First-principles data

When CdCuAgSiS4 (I-4, no. 82) is calculated with HSE, the calculated Eg (direct) is 2.122 eV.

We ran WC on delafossite CuLaO2 (R-3m, no. 166) ([11-20] axis strained uniaxially by +2%) (remark: without LO-TO splitting) and found that its highest optical phonon frequency at Γ is 642 1/cm. As measured, unstrained CuLaO2 (3-layer polytype, R-3m) has a highest zone-centre phonon of 652 cm⁻¹ (powder, Raman).

When Au5Ta (P-62m, no. 189) is calculated with r²SCAN, the cell parameter a is 4.961 Å, the unit-cell parameter c is 4.878 Å, the mass per unit volume is 18.62 g cm⁻³ and the mean nearest-neighbour distance is 2.806 Å.

When Zn2Ca3P4 (C2/m, no. 12) is calculated with PET-MAD-S 1.6 (machine-learned potential), the minimum optical phonon frequency ω_min at the Γ point (imaginary modes negative) is 104.6 1/cm.